Calculated properties

Within DFT-PBEsol, IrCo₃GeSi₃ (space group #146) (at 5 GPa) is found to have a lowest optical phonon at the zone centre (negative if imaginary) of 149.1 cm⁻¹.
Within MACE-MPA-0 (machine-learned potential), HgZnSeTe (space group P2) (+3% biaxial strain in the (001) plane, other dimensions held) is found to have an energy relative to the unstrained cell of 7.969 meV/atom and a mean in-plane stress, positive in tension of 1.382 GPa.
Within SevenNet-0 (machine-learned potential), NiSi (nickel monosilicide) (space group #59) (+3.6% equibiaxial strain in (010), other strain components zero) (remark: doubtful: it relaxed to a cell whose proportions differ from the given one's by over 8%; without LO-TO splitting) is found to have a highest zone-center phonon frequency of 350 cm⁻¹. When NiSi (Pnma) is measured, the highest zone-centre phonon is 398 cm⁻¹ (film, Raman scattering at room temperature).
Within DFT-r2SCAN, AlB2-type hafnium diboride (space group #191) is found to have a density of states within about 0.2 eV of the Fermi level of 0.090 states/eV per atom.
rock-salt zirconium(III) nitride was studied in DFT-PBEsol, where its lattice constant a equals 4.552 Å, its density equals 7.413 g/cm³ and its mean distance to the nearest neighbour equals 2.276 Å. In the lab, it shows a = 4.567 Å (NaCl type) and a density of 7.1 g/cm³.
Zr5CN4 (space group R-3m) was studied in DFT-PBEsol, where its formation energy equals -1.8 eV per atom.
Within PBE+D3(BJ), 1T-platinum(IV) selenide (space group #164) is found to have a density of states within about 0.2 eV of the Fermi level of 0.246 states/eV per atom and a mean Fermi velocity of 4.806 10⁵ m/s.
RuCo₁₁ (space group #25) (under biaxial strain of -3% in the (001) plane) was studied in DFT-PBE, where its longest distance from Co to its first shell of neighbours equals 2.586 Å and its strain normal to the (001) plane equals 2.457 %.
Within DFT-PBEsol, MnFe₅ (space group #10) is found to have a volume of 11 Å³ per atom.
Within rev-vdW-DF2, Sn2S3Se (space group P3m1) is found to have a formation energy of -0.5 eV per atom.
Within DFT-PBE, LuNbO₄ (lutetium orthoniobate) (space group #4) is found to have a mean electron effective mass of 1.68 electron masses.
Within HSE06@PBE, YAlO₃ (yttrium monoaluminate) (space group #167) (+0.5% strain applied along the [0001] axis) is found to have a calculated band gap of 7.0 eV.
Within DFT-PBE, Hg3SiO5 (space group P4/nmm) is found to have a density of 9.097 g/cm³, a mean distance to the nearest neighbour of 1.945 Å, a lattice constant a of 7.044 Å, a lattice constant c of 5.224 Å and a mean distance from the Hg site to its first shell of neighbours of 2.432 Å.
Within DFT-PBEsol, HfNiGe₂Si₂ (space group #5) is found to have a density of 8.002 g/cm³, a mean distance to the nearest neighbour of 2.633 Å, a lattice constant a of 4.955 Å, a lattice constant b of 8.182 Å, a lattice constant c of 5.119 Å and a β of the conventional cell of 118.7 °.
Within rSCAN, CoAg (space group #187) (remark: doubtful) is found to have a net magnetic moment of 0.9 μB per atom.
Within Stillinger-Weber (force field), Hg2SSe (space group P3m1) (+2% uniaxial strain along [0001]) is found to have a volume of 27 Å³ per atom.